First-principles data

formula, space group, system, functional, remark, result, experiment
PtI₂Br₂, No. 65, -, rev-vdW-DF2, -, density 6.75 g/cm³; energy above competing phases -14 meV/atom, -
BaIrIn₂, No. 63, -, r2SCAN+rVV10, -, volume 25.7 Å³ per atom, volume = 25.71 Å³/atom (diffraction)
Li2BaBi2, I4/mmm, -, r2SCAN, -, net moment 0.00 μB per atom, -
Th₂SnPo, No. 187, -, r2SCAN, -, volume 35.0 Å³ per atom, -
LiSrH2I, I4mm, -, r2SCAN, -, "highest vibration at Γ, without the longitudinal shift 990 cm⁻¹; frequency of the strongest infrared line 587 cm⁻¹; share of the strongest infrared line in the strength of all 45 %; strength of the strongest infrared line 2784 km/mol per formula unit; strength per volume of all the infrared lines 56.35 km/mol per Å³", -
LiB₂C₂, No. 164, -, r2SCAN, -, density 2.06 g/cm³; energy above competing phases 261 meV/atom; cohesive energy 5.88 eV/atom; states at Fermi level 0.24 per eV per atom, -
silver mercury iodide, No. 121, -, r2SCAN, -, net moment 0.00 μB per atom, -
KH₄ClF₄, No. 121, -, r2SCAN+rVV10, -, energy of formation -1.77 eV per atom, -
Be₂B₃P₇O₂₄, No. 3, -, r2SCAN+rVV10, -, "lowest optical vibration at Γ 58 cm⁻¹; highest vibration at Γ, with the longitudinal shift 1356 cm⁻¹", -
NaIn₃Bi, No. 8, -, r2SCAN+rVV10, -, energy of formation -0.10 eV per atom, -
Y2RuPd, Fm-3m, -, r2SCAN, -, net moment 0.00 μB per atom, -
β-eucryptite (LiAlSiO₄), No. 181, -, r2SCAN+rVV10, -, density 2.33 g/cm³; energy above competing phases 37 meV/atom; cohesive energy 6.12 eV/atom, LiAlSiO4 (hexagonal scalenohedral): density = 2.64 g/cm³
AgHg₂GaTe₄, No. 8, -, HSE06+D3, -, calculated least direct gap 0.38 eV; density 7.20 g/cm³; energy above competing phases 30 meV/atom, -
Ti₃ZnAl, No. 107, -, r2SCAN, the magnetic order is undecided, net moment 0.17 μB per atom, -
RbHI₂, No. 140, -, r2SCAN+rVV10, -, calculated band gap 4.14 eV, -
RbAc₂CuTeSe₃, No. 9, -, r2SCAN, -, net moment 0.00 μB per atom, -
RbNa₂AlH₆, No. 146, -, PBEsol, -, net moment 0.00 μB per atom, -
SrAgP, No. 194, -, r2SCAN+rVV10, -, mean electron mass 0.55 electron masses, -
ZrHCl, No. 166, -, r2SCAN, -, energy of formation -1.24 eV per atom, -
Sr₂GaNbO₆, No. 87, -, "r2SCAN, of the electrons alone, at long wavelengths", -, refractive index 2.097; birefringence 0.008, -
SbC2H2I3, P4/mmm, -, r2SCAN+rVV10, -, calculated band gap 0.00 eV, -
In2SeS2, I41md, -, r2SCAN+rVV10, -, volume 30.2 Å³ per atom, -
Cs₃ScGe₃Cl₁₂, No. 160, -, "a learned potential, harmonic, on a structure that the potential relaxed and DFT didn't", -, "lowest optical phonon at Γ (negative if imaginary) by a learned potential 21 cm⁻¹; highest phonon at Γ without the LO shift by a learned potential 337 cm⁻¹; lowest phonon among the waves that double the cell (negative if imaginary) by a learned potential 11 cm⁻¹; most imaginary phonon (negative, or 0 if there is none) by a learned potential 0 cm⁻¹; top of the phonon spectrum by a learned potential 351 cm⁻¹; mean phonon frequency by a learned potential 126 cm⁻¹", -
Ba₃Ti₃O₆(BO₃)₂, No. 31, non-spin-polarized, r2SCAN, -, density 4.94 g/cm³; cohesive energy 6.55 eV/atom, -
RaZn2, P6/mmm, -, r2SCAN, -, width of the hyperbolic range of photon energy 0.00 eV; chroma C* 13; lightness L* 84; redness a* -2; yellowness b* 13; least plasma energy over polarisations 4.51 eV, -
CaPb₃Sn, No. 65, -, "r2SCAN, for the best-conducting or the mean polarisation", -, energy of the lowest plasmon for the best-conducting or the mean polarisation 12.64 eV, -
lutetium bromide, No. 148, -, optB86b-vdW, -, volume 32.5 Å³ per atom, -
PdPtP₄, No. 2, -, r2SCAN, -, energy of formation -0.45 eV per atom, -
NaPd, No. 187, -, "phonons alone in PBEsol, at 300 K", -, mean free path of electrons at 300 K 38.0 nm, -
NdPt2O4, I41/a, -, r2SCAN+rVV10, -, volume 12.6 Å³ per atom, -
Pt₂TlBi₃, No. 6, -, r2SCAN, -, energy of formation -0.21 eV per atom, -
RaPd₂P₂, No. 123, -, r2SCAN, -, density 7.60 g/cm³; energy above competing phases -7 meV/atom; cohesive energy 4.13 eV/atom; states at Fermi level 0.21 per eV per atom, -